Simulation summary

Sb₂Te₅ (Fdd2)
functional: BLYP
calculated bandgap energy: 0.61 eV

CaSn2Se3 (Immm), +1.5% shear strain between [001] and [010]
functional: r²SCAN+D3(BJ)
remark: doubtful: the cell may not be fully relaxed
calculated bandgap energy: 0.65 eV

CuInGeS₄ (I-4)
functional: hybrid DFT (HSE06)
calculated bandgap energy: 2.43 eV

AgCu₂PSe₄ (I-42m)
functional: HISS+SOC
calculated bandgap energy: 1.68 eV

WTiSiGe3 (Cm)
functional: HISS+SOC
calculated bandgap energy: 0.00 eV

CaMgVI₆ (P312), -1% isotropic strain within the (0001) plane
functional: r²SCAN+rVV10
calculated bandgap energy: 2.33 eV

Ag₃AlB₈ (P6/mmm), at the lattice parameters of Mg₃AlB₈
functional: DFT-PBEsol
calculated bandgap energy: 0.00 eV

InS (R3m), -3.6% isotropic strain within the (0001) plane
functional: rev-vdW-DF2
calculated bandgap energy: 1.20 eV
experimental value: unstrained InS (orthorhombic, Pnnm): band gap = 1.9 eV

ZrNbSiC (P6₃mc)
functional: DFT (r2SCAN)
calculated bandgap energy: 0.00 eV

Sn4GeSi3 (Pmm2)
functional: hybrid DFT (HSE06)
calculated bandgap energy: 0.28 eV

TiSnSeTe3 (P3m1)
functional: DFT (r2SCAN)
calculated bandgap energy: 0.00 eV

Au₂HgGeTeSSe₂ (P1), at the lattice parameters of Ag₂HgGeTeSSe₂
functional: DFT-PBEsol
calculated bandgap energy: 0.44 eV

CsRbGeBr4 (I4mm), -1% biaxial strain in the (110) plane
functional: hybrid DFT (HSE06)
calculated bandgap energy: 1.66 eV

Al4AsSb3 (Amm2), at 2 GPa
functional: DD-RSH-CAM
calculated bandgap energy: 1.10 eV

MgLaAgSi2 (F222)
functional: DFT (r2SCAN)
calculated bandgap energy: 0.00 eV

YAl₂ (P6/mmm), +2% biaxial (0001) strain at constant perpendicular cell length
functional: DFT-PBEsol
calculated bandgap energy: 0.00 eV
experimental value: unstrained YAl2 (Fd-3m): band gap = 0 eV (a metal, no gap)